Computed values

At the HSEsol level, Sr2CuTeO6 (I4/m) (remark: doubtful) shows a calculated widest gap near the Fermi level of 2.845 eV.
According to PBE0, a neutral Sn antisite on the Si site (Sn_Si) (site 9 of 9) in ordered Sn0.1Si0.9 (Cm) (30-atom cell) has a calculated widest gap near the Fermi level of 1.176 eV and a calculated gap between filled and empty levels of 1.176 eV.
According to DFT-PBEsol, a substitutional Cd impurity at the Zn site (Cd_Zn) in ordered ZnSe0.5Te0.5 (P-4m2) (1 in 16) has a calculated widest gap near the Fermi level of 0.850 eV and a calculated gap between filled and empty levels of 0.850 eV. When undoped ZnSe0.5Te0.5 (alloy, F-43m) is measured, the band gap is 2.12 eV.
At the vdW-DF-C09 level, ordered Sn0.2Si0.8C (R3m) shows a calculated widest gap near the Fermi level of 0.931 eV and a calculated gap between filled and empty levels of 0.931 eV.
At the DFT (LDA) level, a neutral vacancy on the S sublattice (V_S) in spinel cadmium aluminum sulfide (28-atom cell) shows a calculated widest gap near the Fermi level of 1.334 eV and a calculated gap between filled and empty levels of 1.334 eV. Experiment gives undoped CdAl2S4 (I-4) a band gap of 3.94 eV (single crystal, 85 K, transmittance and reflectance).
At the revPBE level, GaAlO3 (R32) shows a calculated widest gap near the Fermi level of 4.162 eV and a calculated gap between filled and empty levels of 4.162 eV. As measured, GaAlO3 (alloy, R-3c) has a band gap of 6.45 eV (film, XPS energy-loss onset).
According to HSE06+D3(BJ), a substitutional Si impurity at the As site (Si_As) (next to 4 Al) in Al2GaPAs2 (P3m1) (1 in 8) has a calculated widest gap near the Fermi level of 1.536 eV and a calculated gap between filled and empty levels of 0.000 eV.
At the WC level, Al3P2As (P1) shows a calculated widest gap near the Fermi level of 1.302 eV and a calculated gap between filled and empty levels of 1.302 eV.
At the HSE06@PBE level, a neutral Te vacancy (site 4 of 5) in Mg2HgZn2Te5 (Cm) (30-atom cell) shows a calculated widest gap near the Fermi level of 1.460 eV and a calculated gap between filled and empty levels of 1.460 eV.
According to PBE0@PBE, AlGa2N3 (Imm2) has a calculated widest gap near the Fermi level of 4.459 eV and a calculated gap between filled and empty levels of 4.459 eV. Measurements on AlGa2N3 (alloy, P63mc) find a band gap of 4.09 eV (film, photoluminescence peak).
According to PBE+D3, wurtzite carborundum has a calculated widest gap near the Fermi level of 2.349 eV and a calculated gap between filled and empty levels of 2.349 eV. Experiment gives SiC (P63mc) a band gap of 3.33 eV (2H, indirect).
At the DFT-PBE level, a substitutional Ge impurity at the P site (Ge_P) in gallium monophosphide (GaP) (25% Ge) shows a calculated widest gap near the Fermi level of 0.774 eV and a calculated gap between filled and empty levels of 0.000 eV. When undoped GaP (F-43m) is measured, the band gap is 2.27 eV.
According to HSE06@PBE, InPS4 (C2) (under +0.75% of biaxial strain in the (100) plane) has a calculated widest gap near the Fermi level of 3.337 eV and a calculated gap between filled and empty levels of 3.337 eV. Experimentally, unstrained InPS4 (I-4) has a band gap of 3.44 eV.
According to DFT (LDA), a neutral Ge antisite on the Si site (Ge_Si) (site 1 of 5) in ordered Si0.5Ge0.5 (P1) (30-atom cell) has a calculated widest gap near the Fermi level of 0.430 eV and a calculated gap between filled and empty levels of 0.430 eV. Experimentally, Si0.5Ge0.5 (alloy, amorphous) has an optical gap of 1.45 eV (film, hydrogenated a-Si,Ge:H, about 50 at.% Ge, glow discharge, Tauc plot).
According to PBE0@PBE, a neutral Al antisite on the Ga site (Al_Ga) in CuPt-ordered Ga0.5Al0.5As (R3m) (28-atom cell) has a calculated widest gap near the Fermi level of 2.357 eV and a calculated gap between filled and empty levels of 2.357 eV.
At the DFT-PBEsol level, a neutral P antisite on the In site (P_In) in ordered In0.5Ga0.5P (P3m1) (36-atom cell) shows a calculated widest gap near the Fermi level of 0.233 eV and a calculated gap between filled and empty levels of 0.053 eV. Experiment gives undoped In0.5Ga0.5P (alloy, F-43m) a band gap of 1.9 eV (298 K, direct, random alloy (disordered Ga/In)).